compound, space group, case, method, remark, result, measured
ordered MgIn2Sb0.25As0.75, "Cm, No. 8", -, WC, doubtful: the cell and its end members may not have kept one structure, MgIn2Sb–MgIn2As mixing energy (Cm endmembers as reference) 4.218 meV atom⁻¹, -
Ga2Al2SiO8, "C2/m, No. 12", "(001) facet, 14.9 Å thin film", LDA, -, ionization potential (IP) 7.0 eV, -
ordered PbHf0.5Ti0.5O3, "I4mm, No. 107", "Sb substitutional on Pb (SbPb), site fraction 1/8", HSE06, -, calculated width of the largest electronic gap close to EF 2.686 eV; calculated energy separation between the highest filled and lowest empty states 0.677 eV; M_tot per cell 1 μB; maximum spin magnetic moment on a single atom 0.597 μB, -
cubic CdTe, "F-43m, No. 216", "(110) facet, 4.6 Å thin film", PBEsol+D3, -, electron affinity 3.2 eV, CdTe (F-43m): electron affinity 4.28 eV
Nb, Im-3m, "(111) surface, 4.8 Å film", rev-vdW-DF2, -, DOS within ~0.2 eV of EF 0.921 states/eV per atom, -
WReO6, "Cmmm, No. 65", "neutral O-site vacancy (VO) (site 6 of 6), supercell size: 24 atoms, reference: pure elements", r2SCAN, -, formation energy E_f 4.1 eV, -
SrCa2AsBr3, P4/mmm, -, r2SCAN, -, vt (polycrystal) 2.549 km s⁻¹; Debye temperature (elastic) 265.7 K, -
Ti3InN4, "Pm-3m, No. 221", "O substitutional on N (ON) (next to 6 Ti), site fraction 1/16", PBE, doubtful: it includes the strain energy of another functional's geometry, ΔE_sub -2.3 eV, -
Si4Ge2CSn, "Cm, No. 8", -, MACE-MPA-0 (machine-learned potential), -, E_f 0.3 eV per atom, -
MnFeNi2, I-4m2, -, PET-OMat-S (machine-learned potential), not the ground state, E_f 0.0 eV per atom, -
TiNbO4, "Pnc2, No. 30", "(010) facet, 4.7 Å thin film", PBE, -, workfunction 4.3 eV, -
wolframite-type ScNbO4, "P2/c, No. 13", "(001) facet, 7.6 Å thin film", HSE06, -, calculated bandgap 4.3 eV, "bulk ScNbO4 (monoclinic wolframite-type, P2/c): band gap 4.8 eV (powder, UV-vis diffuse reflectance)"
Co, -, "(0001)-oriented film, ~14 Å thick, outermost Co replaced by Ni", PBE, -, ⟨dNN⟩ 2.462 Å; distance between the outermost atomic planes 12.01 Å; separation between a replacement atom and the closest atom in the rest of the thin film 2.459 Å, -
CoPd3Si8, Pmmm, -, SevenNet-0 (machine-learned potential), -, V/N 15 Å³/atom, -
MgZnSiO4, "Imma, No. 74", -, PBEsol+D3(BJ), doubtful: it includes the strain energy of another functional's geometry, E_f -2.4 eV per atom, -
Sc2SeTe2, "R-3m, No. 166", "2D form, 1-layer-thick film", optB86b-vdW, -, electron affinity 5.1 eV, -